Simulation summary

Formula & Space group & Case & Theory & Result \\
\hline
tetragonal RbPb2Br5 & I4/mcm & - & r2SCAN+rVV10 & ρ 5.88 g/cm^3; formation energy ΔEcp relative to the most competing phases -22 meV atom⁻¹; cohesive energy Ec 3.13 eV/atom \\
Tl2Hg3Se4 & C2/c & pH: 7 & a Pourbaix diagram (r2SCAN, with tabulated energies of ions and oxides) & max. ΔG_pbx (pH 7, −0.7 to 0.7 V) 0.51 eV/atom; peak proportion of atoms other than oxygen and hydrogen passing into solution or the gas phase in the −0.7 to 0.7 V window at pH 7 67 %; PBR based on oxygen-containing solid products at the largest decomposition driving force (pH 7, −0.7 to 0.7 V) 0.0 \\
tetragonal KNaMgH4 & I4mm & - & HSE06 hybrid DFT & magnetic moment 0.00 μB per atom \\
tetragonal CuAlGeSe4 & I-4 & - & r2SCANh & atomic volume 23.3 Å3/atom \\
orthorhombic MnCrTe2 & Pmma & - & DFT (PBE) & ρ 6.52 g/cm^3; formation energy ΔEcp relative to the most competing phases 119 meV atom⁻¹; cohesive energy Ec 3.26 eV/atom; total DOS at the Fermi energy 0.53 per eV per atom \\
monoclinic BaBO2Cl & P21 & - & r2SCAN+rVV10 & compression modulus 46 GPa \\
beta-MgC2O4·2H2O & Fddd & - & r2SCAN+D3 & enthalpy of formation -1.47 eV/atom \\
Rb2Lu3AsS4 & R-3m & - & r2SCAN meta-GGA & energy required to release solid S 4.15 eV/atom; first-stage gravimetric sulfur release capacity 3.6 % \\
Cs2LiAlF6 & P-3m1 & - & HSE06 hybrid DFT & enthalpy of formation -3.32 eV/atom \\
trigonal TlBiCdTe3 & P-3m1 & - & r2SCAN+rVV10 & magnetic moment 0.00 μB per atom \\
triclinic In3S5 & P-1 & - & r2SCAN meta-GGA & enthalpy of formation -0.62 eV/atom \\
TlTaF6 & R-3 & - & r2SCAN meta-GGA & enthalpy of formation -3.21 eV/atom \\
Sr3CaO4 & R-3m & - & HSE06 hybrid DFT & theoretical Eg (direct) 5.00 eV \\
orthorhombic Li3Mn2Sn2 & Cmmm & - & r2SCAN meta-GGA & enthalpy of formation 0.25 eV/atom \\
cubic Pd2CuSn & Fm-3m & compare: mixture & DFT (PBEsol) & Eg (PBEsol) 0.00 eV \\
defect chalcopyrite magnesium gallium selenide & - & - & HSEsol & enthalpy of formation -0.92 eV/atom \\